We ran r2SCAN on Hf₃InB₄ [#187] and found that its V/N is 12.9 A^3/atom.
When Al₁₃Ti₃O₂₁ [#148] is calculated with r2SCAN, the V/N is 8.9 A^3/atom.
We ran r2SCAN on Li3Zn2Be8B3O16 [Pc] and found that its V/N is 7.5 A^3/atom.
We ran r2SCAN on Ti₆AgIn [#123] and found that its V/N is 17.7 A^3/atom.
We ran r2SCAN on TlPbBiMg3In2O12 [R3] and found that its V/N is 12.3 A^3/atom.
When Nb₇C₃ [#173] is calculated with r2SCAN, the V/N is 14.7 A^3/atom.
We ran PBEsol on W2B [I4/mcm] and found that its V/N is 12.1 A^3/atom. Experimentally, W2B (I4/mcm) has a volume of 12.26 Å³/atom (diffraction).
When HoCoNi2B2 [Cmmm] is calculated with LDA, the V/N is 10.3 A^3/atom.
When Mg₂Ir₂Si [#71] is calculated with PBEsol, the V/N is 16.5 A^3/atom.
We ran r2SCAN on TaRu₄Al₃ [#229] and found that its V/N is 13.9 A^3/atom.
We ran r2SCAN on Sc₆In₂N [#225] and found that its V/N is 20.3 A^3/atom.
When YScO₃ [#161] is calculated with r2SCAN, the V/N is 12.8 A^3/atom.